{"compound": "AlNbO4", "space_group": "Cmc21", "method": "DFT (PBE)", "V/N [Å³/atom]": 12.3}
{"compound": "Zr3CN2", "space_group": "I4/mmm", "method": "PET-OMat-S (machine-learned potential)", "V/N [Å³/atom]": 12.4}
{"compound": "tetragonal Fe2B", "space_group": "I4/mcm", "expt.": "volume = 9.24 Å³/atom (diffraction)", "method": "SevenNet-l3i5 (machine-learned potential)", "V/N [Å³/atom]": 9.0}
{"compound": "ZnCdNi4O8", "space_group": "F-43m", "method": "DFT (PBEsol)", "V/N [Å³/atom]": 10.2}
{"compound": "Ta5VC6", "space_group": "C2/m", "method": "DFT-LDA", "V/N [Å³/atom]": 10.5}
{"compound": "pyrite-type NiAs2", "expt.": "volume = 16.01 Å³/atom (diffraction)", "method": "DFT (r2SCAN)", "V/N [Å³/atom]": 15.8}
{"compound": "KInS2", "space_group": "I-42d", "expt.": "KInS2 (C2/c): volume = 27.91 Å³/atom (diffraction)", "method": "DFT (PBEsol)", "V/N [Å³/atom]": 28.1}
{"compound": "Sc2Al3InN6", "space_group": "Cm", "method": "PET-OMAD-S (machine-learned potential)", "V/N [Å³/atom]": 10.1}
{"compound": "MgZnO2", "space_group": "Pmc21", "method": "DFT (PBEsol)", "V/N [Å³/atom]": 11.8}
{"compound": "AlGa3Sb3Bi", "space_group": "Pmm2", "method": "PET-MAD-S 1.6 (machine-learned potential)", "V/N [Å³/atom]": 29.8}
{"compound": "Ge9SnSi2", "space_group": "Cm", "method": "GFN1-xTB (tight binding)", "V/N [Å³/atom]": 24.4}
{"compound": "In2AlP2As", "space_group": "Cm", "method": "DFT (PBEsol)", "V/N [Å³/atom]": 24.9}
{"compound": "α-Ge", "expt.": "volume = 22.64 Å³/atom (298 K, diffraction)", "method": "DFT (PBEsol)", "V/N [Å³/atom]": 23.0}
{"compound": "ScZnAlO4", "space_group": "R3m", "method": "DFT (r2SCAN)", "V/N [Å³/atom]": 10.8}
{"compound": "Cd2SeS", "space_group": "P-4m2", "method": "Stillinger-Weber (force field)", "V/N [Å³/atom]": 26.2}
{"compound": "ThRhGa", "space_group": "P-62m", "method": "PET-OMat-S (machine-learned potential)", "V/N [Å³/atom]": 20.8}
{"compound": "Hf6SnSiO16", "space_group": "C2/m", "method": "SevenNet-0 (machine-learned potential)", "V/N [Å³/atom]": 12.1}
{"compound": "Al3GaPAs3", "space_group": "Pm", "method": "GFN1-xTB (tight binding)", "V/N [Å³/atom]": 22.0}
{"compound": "KNaSb2O6", "space_group": "R3", "method": "DFT (PBE)", "V/N [Å³/atom]": 15.3}
{"compound": "ZnCdHg10Te12", "space_group": "P1", "method": "PET-OMAD-S (machine-learned potential)", "V/N [Å³/atom]": 29.6}
{"compound": "WC-type TaN", "expt.": "volume = 10.78 Å³/atom (diffraction)", "method": "PET-OMat-S (machine-learned potential)", "V/N [Å³/atom]": 11.0}
{"compound": "CsCl-type LiAg", "space_group": "Pm-3m", "expt.": "volume = 15.90 Å³/atom (diffraction)", "method": "PW91", "V/N [Å³/atom]": 15.7}
{"compound": "cinnabar-type HgSe", "space_group": "P3121", "expt.": "HgSe (F-43m): volume = 27.98 Å³/atom (diffraction)", "method": "MACE-MPA-0 (machine-learned potential)", "V/N [Å³/atom]": 29.2}
{"compound": "Hf3S2Se2Te2", "space_group": "C2", "method": "r2SCAN+D3(BJ)", "V/N [Å³/atom]": 27.0}